Calculated properties

When Zr3SiO8 (P4/mmm) is calculated with r2SCAN meta-GGA, the density is 5.782 g/cm³, the mean distance to the nearest neighbour is 2.141 Å, the lattice constant a is 3.511 Å, the lattice constant c is 10.01 Å and the mean distance from the Si site to its 8 nearest neighbours is 2.092 Å. We ran DFT (PBEsol) on the cobalt iron titanium oxide CoFeTiO5 (Cm) and found that its density is 5.032 g/cm³, its mean distance to the nearest neighbour is 1.865 Å, its lattice constant a is 9.293 Å, its lattice constant b is 3.690 Å, its lattice constant c is 9.340 Å and its β of the conventional cell is 90.02 °. Experiment gives Se (hexagonal-rhombohedral, gray, P3121) a density of 4.8 g/cm³. When elemental selenium (Pbam) is calculated with PBE+D3(BJ), the density is 5.952 g/cm³, the mean distance to the nearest neighbour is 2.582 Å, the lattice constant a is 4.000 Å, the lattice constant b is 7.919 Å, the lattice constant c is 2.782 Å and the shortest distance from Se to another atom is 2.582 Å. We ran DFT (PBEsol) on Mn2SiTeO7 (Cm) and found that its density is 4.814 g/cm³, its mean distance to the nearest neighbour is 1.813 Å, its lattice constant a is 6.319 Å, its lattice constant b is 8.148 Å, its lattice constant c is 5.070 Å and its β of the conventional cell is 93.75 °. When Ga3P2As (P3m1) is calculated with DFT (PBE), the density is 4.400 g/cm³, the mean distance to the nearest neighbour is 2.398 Å, the lattice constant a is 3.948 Å, the lattice constant c is 9.675 Å and the mean distance from the Ga site to its 4 nearest neighbours is 2.418 Å. Measurements on Cu (fcc, Fm-3m) find a density of 8.89 g/cm³ (293 K). When hcp copper is calculated with DFT (PBE), the density is 8.787 g/cm³, the mean distance to the nearest neighbour is 2.570 Å, the lattice constant a is 2.571 Å, the lattice constant c is 4.195 Å and the mean distance from the Cu site to its 12 nearest neighbours is 2.570 Å. We ran DFT (PBEsol) on Al12P6As3BiSb2 (P1) and found that its density is 3.536 g/cm³, its mean distance to the nearest neighbour is 2.421 Å, its lattice constant a is 8.074 Å, its lattice constant b is 9.016 Å, its lattice constant c is 9.027 Å and its mean distance from the Al site to its 4 nearest neighbours is 2.475 Å. When CdZnSSe (P3m1) is calculated with DFT (PBEsol), the density is 5.093 g/cm³, the mean distance to the nearest neighbour is 2.438 Å, the lattice constant a is 4.033 Å and the mean distance from the Cd site to its 4 nearest neighbours is 2.549 Å. We ran DFT (PBE) on RuCu2Co3 intermetallic (P3m1) and found that its density is 9.442 g/cm³, its mean distance to the nearest neighbour is 2.503 Å, its lattice constant a is 2.574 Å, its lattice constant c is 12.41 Å and its mean distance from the Cu site to its 12 nearest neighbours is 2.590 Å. We ran DFT-LDA on the barium lead zirconium oxide BaPbZr2O6 (Pm) and found that its density is 7.230 g/cm³, its mean distance to the nearest neighbour is 2.149 Å, its lattice constant a is 4.150 Å, its lattice constant b is 5.861 Å, its lattice constant c is 5.884 Å and its β of the conventional cell is 90.44 °. When GaInN2 (C2/m) is calculated with DFT (PBEsol), the density is 7.974 g/cm³, the mean distance to the nearest neighbour is 2.172 Å, the lattice constant a is 10.42 Å, the lattice constant b is 3.141 Å, the lattice constant c is 5.492 Å and the β of the conventional cell is 100.1 °. When Pb2SeTe (P4/mmm) is calculated with r2SCAN meta-GGA, the density is 7.971 g/cm³, the mean distance to the nearest neighbour is 3.186 Å, the lattice constant a is 4.505 Å, the lattice constant c is 6.373 Å and the mean distance from the Pb site to its 6 nearest neighbours is 3.186 Å. When the gallium aluminum selenide GaAlSe3 (R-3) is calculated with DFT (PBEsol), the density is 5.328 g/cm³, the mean distance to the nearest neighbour is 2.514 Å, the lattice constant a is 6.435 Å, the lattice constant c is 17.40 Å and the mean distance from the Se site to its 4 nearest neighbours is 2.577 Å. When NbN (P63/mmc) is measured, a = 2.968, c = 5.535 Å (δ (NbN II), hexagonal, X-ray powder diffraction). When NbN (NaCl type, Fm-3m) is measured, the density is 8.4 g/cm³. We ran DFT-LDA on delta′-niobium(III) nitride (P6_3/mmc) and found that its density is 8.482 g/cm³, its mean distance to the nearest neighbour is 2.208 Å, its lattice constant a is 2.891 Å, its lattice constant c is 5.783 Å and its shortest distance from Nb to another atom is 2.208 Å. We ran r2SCAN meta-GGA on Ca2LaSiP (P4mm) and found that its density is 2.792 g/cm³, its mean distance to the nearest neighbour is 2.797 Å, its lattice constant a is 4.863 Å, its lattice constant c is 6.997 Å and its mean distance from the Si site to its 5 nearest neighbours is 2.773 Å. We ran r2SCAN meta-GGA on Hf4CN3 (I4/mmm) and found that its density is 13.60 g/cm³ and its mean distance to the nearest neighbour is 2.254 Å. When PbSi2CGe2 (P3m1) is calculated with DFT (PBE), the density is 5.424 g/cm³, the mean distance to the nearest neighbour is 2.259 Å, the lattice constant a is 3.648 Å, the lattice constant c is 22.35 Å and the mean distance from the Pb site to its first shell of neighbours is 2.281 Å. When 3C-germanium carbide (+2% (001) biaxial strain) is calculated with DFT (PBEsol), the density is 5.766 g/cm³, the mean distance to the nearest neighbour is 1.993 Å, the shortest distance from Ge to its first shell of neighbours is 1.993 Å, the longest distance from Ge to its first shell of neighbours is 1.993 Å and the strain normal to the (001) plane is -1.415 %. When CdBe4Se5 (I-4m2) is calculated with DFT (PBEsol), the density is 4.783 g/cm³, the mean distance to the nearest neighbour is 2.273 Å, the lattice constant a is 3.721 Å, the lattice constant c is 27.24 Å and the mean distance from the Be site to its 4 nearest neighbours is 2.242 Å. We ran DFT (PBEsol) on the rubidium lithium niobium oxide RbLiNb2O6 (R32) and found that its density is 5.050 g/cm³, its mean distance to the nearest neighbour is 2.101 Å, its lattice constant a is 5.554 Å, its lattice constant c is 13.82 Å and its mean distance from the Rb site to its 12 nearest neighbours is 2.804 Å. In experiments on SrPd2 (Fd-3m), the density is 8.474 g/cm³ (Cu2Mg type (C15)) and a = 7.826 Å (powder). When cubic Laves phase SrPd2 (Fd-3m) is calculated with DFT (PBEsol), the density is 8.472 g/cm³, the mean distance to the nearest neighbour is 2.909 Å, the lattice constant a is 7.781 Å and the mean distance from the Sr site to its 16 nearest neighbours is 3.262 Å. We ran DFT-LDA on Na2Ag2SeTe (P4mm) and found that its density is 5.898 g/cm³, its mean distance to the nearest neighbour is 2.841 Å, its lattice constant a is 4.281 Å, its lattice constant c is 7.192 Å and its mean distance from the Ag site to its 12 nearest neighbours is 3.013 Å. When AlSb (F-43m) is measured, the density is 4.26 g/cm³ (300 K) and a = 6.136 Å (zincblende, 298 K). When AlSb (F-43m) is calculated with DFT (PBE), the density is 4.096 g/cm³, the mean distance to the nearest neighbour is 2.695 Å, the lattice constant a is 6.225 Å and the mean distance from the Al site to its 4 nearest neighbours is 2.695 Å. We ran rev-vdW-DF2 on Ge2ScGaTe5 (P3m1) and found that its density is 5.926 g/cm³, its mean distance to the nearest neighbour is 2.840 Å, its lattice constant a is 4.103 Å, its lattice constant c is 17.26 Å and its mean distance from the Sc site to its 6 nearest neighbours is 2.922 Å.